{"compound": "Zr (zirconium)", "space_group": "Fm-3m, #225", "method": "DFT-PBEsol", "density of states within about 0.2 eV of the Fermi level [states/eV per atom]": 1.427, "mean Fermi velocity [10⁵ m/s]": 5.082, "Drude plasma energy (mean over directions) [eV]": 6.886, "resistivity times mean free path, ρλ (mean over directions) [10⁻¹⁶ Ω m²]": 5.681, "energy relative to the hcp structure [meV/atom]": 32.77}
{"compound": "AlB2-type magnesium diboride", "measured": "plasma energy = 6.3 eV (roughly, along c, from the spectral weight below 1.7 eV, at room temperature, by ellipsometry and reflectivity, on a single crystal), plasma energy = 6.3 eV (in the basal plane, 295 K, ellipsometry and reflectivity)", "method": "DFT-PBE", "density of states within about 0.2 eV of the Fermi level [states/eV per atom]": 0.234, "mean Fermi velocity [10⁵ m/s]": 8.393, "Drude plasma energy (mean over directions) [eV]": 7.017, "Drude plasma energy (in the basal plane) [eV]": 7.155, "Drude plasma energy (along c) [eV]": 6.731, "resistivity times mean free path, ρλ (mean over directions) [10⁻¹⁶ Ω m²]": 9.136}
{"compound": "LuBr2", "space_group": "Fm-3m, #225", "method": "DFT-PBEsol", "density of states within about 0.2 eV of the Fermi level [states/eV per atom]": 0.857, "mean Fermi velocity [10⁵ m/s]": 3.641, "Drude plasma energy (mean over directions) [eV]": 3.939, "resistivity times mean free path, ρλ (mean over directions) [10⁻¹⁶ Ω m²]": 14.45}
{"compound": "AlCu", "space_group": "P3m1", "method": "DFT-PBEsol", "density of states within about 0.2 eV of the Fermi level [states/eV per atom]": 0.294, "mean Fermi velocity [10⁵ m/s]": 7.689, "Drude plasma energy (mean over directions) [eV]": 6.942, "Drude plasma energy (in the basal plane) [eV]": 6.856, "Drude plasma energy (along c) [eV]": 7.112, "resistivity times mean free path, ρλ (mean over directions) [10⁻¹⁶ Ω m²]": 10.00}